Simulation summary

RbIrTe$_{2}$ (rubidium iridium telluride) (#166)
functional: DFT-PBE
calculated E$_{gap}$: 0.8 eV

KIr$_{2}$In$_{9}$ intermetallic (#191)
functional: DFT (r2SCAN)
density ρ: 8.14 g/cm3
energy relative to competing phases: -50 meV per atom
cohesion energy: 3.37 eV/atom
N(E$_{F}$): 0.14 per eV per atom

TlBOF$_{2}$ (#62)
functional: DFT (r2SCAN)
density ρ: 6.24 g/cm3
cohesion energy: 5.06 eV/atom

MnO(OH) (Pmn21)
functional: r2SCAN+U
current spin polarization P (maximized over direction): 0.0 %
maximal altermagnetic spin-splitting energy: 0.00 eV
average altermagnetic spin splitting: 0.000 eV
altermagnetic (AM) stabilisation energy ΔE = min(E$_{non}$-AM) − min(E$_{AM}$): -30.6 meV per magnetic atom

Li2MnVF6 (R3)
functional: r2SCAN+U
density ρ: 3.42 g/cm3
energy relative to competing phases: 42 meV per atom

CsLiTe (P4/nmm)
functional: r2SCANh
net spin moment: 0.0 μB/atom

Mn$_{3}$O(CN$_{2}$)$_{2}$ (#166)
functional: hybrid DFT (HSE06)
calculated minimum direct band gap: 3.67 eV

GdTiTaO$_{6}$ (gadolinium titanium tantalum oxide) (#149)
functional: DFT (r2SCAN)
heat of formation: -3.4 eV/atom

NaYZn2Se4 (R-3m)
functional: r2SCAN+rVV10
heat of formation: -1.3 eV/atom

Cu2MgGeSe4 (Pmn21)
functional: hybrid DFT (HSE06)
calculated E$_{gap}$: 1.3 eV

SrMnF6 (R-3m)
functional: derived from the filling of voids (a learned potential's choice of filling)
Li intercalation capacity: 102 mAh/g

tetragonal MnCuAs (P4/nmm)
functional: r2SCAN+rVV10
site magnetic moment (max.): 3.91 μ_B
saturation magnetisation μ_0M_s: 0.00 T
absolute spin polarisation at the Fermi level: 0.0 %
energy by which FM order is favored over the best competing order: -161 meV per magnetic atom
experiment: MnCuAs (tetragonal Cu2Sb type, P4/nmm): ordered moment = 3.6 μB (film, for Mn, 300 K, neutron diffraction)